Q: What does r²SCAN+U give for tetragonal BaSrMnO4 in I4mm, No. 107?
A: The V/N is 13.8 Å³/atom.

Q: What does r²SCAN+rVV10 give for NbBi2 in C2/m?
A: The V/N is 25.1 Å³/atom.

Task: estimate the r2SCAN meta-GGA result for rhombohedral Cs2CaTa6Cl18 in R-3, No. 148.
Answer: V/N 25.1 Å³/atom

Q: What does r²SCAN+rVV10 give for BaIn2ThCl8 in Pmmm?
A: The V/N is 30.4 Å³/atom.

Q: What does r2SCAN meta-GGA give for monoclinic Zr2V4Zn3N3 in C2/c, No. 15?
A: The V/N is 12.5 Å³/atom.

Task: estimate the r²SCAN+rVV10 result for monoclinic C14H8Cl2N2O2 in P21/c, No. 14.
Answer: V/N 11.1 Å³/atom

Task: estimate the r2SCAN meta-GGA result for orthorhombic CaNiSn4 in Cmcm, No. 63.
Answer: V/N 23.9 Å³/atom

Q: What does r2SCAN meta-GGA give for tetragonal YPt7Si2 in I4/mmm, No. 139?
A: The V/N is 16.2 Å³/atom.

Task: estimate the r²SCAN+rVV10 result for C14H26N4O10 in P-1.
Answer: V/N 8.1 Å³/atom

Q: What does r2SCAN meta-GGA give for triclinic Au5In4Ge in P1, No. 1?
A: The V/N is 21.3 Å³/atom.

Q: What does r2SCAN meta-GGA give for rhombohedral Ca2Ag9In in R-3m, No. 166?
A: The V/N is 20.9 Å³/atom.

Q: What does r²SCAN+U+rVV10 give for RbCuCl3 in C2/c?
A: The V/N is 24.7 Å³/atom.
Experiment gives RbCuCl3 (Pbcn) a volume of 25.63 Å³/atom (diffraction).

Task: estimate the r²SCAN+rVV10 result for rhombohedral CsLaTeS in R3m, No. 160.
Answer: V/N 37.1 Å³/atom

Q: What does r2SCAN meta-GGA give for FePd8Zn2 in Immm?
A: The V/N is 14.8 Å³/atom.

Q: What does r2SCAN meta-GGA give for rhombohedral Rb2Sr(CO3)2 in R-3m, No. 166?
A: The V/N is 15.8 Å³/atom.

Q: What does r2SCAN meta-GGA give for trigonal RbSc(SeO4)2 in P-3, No. 147?
A: The V/N is 16.5 Å³/atom.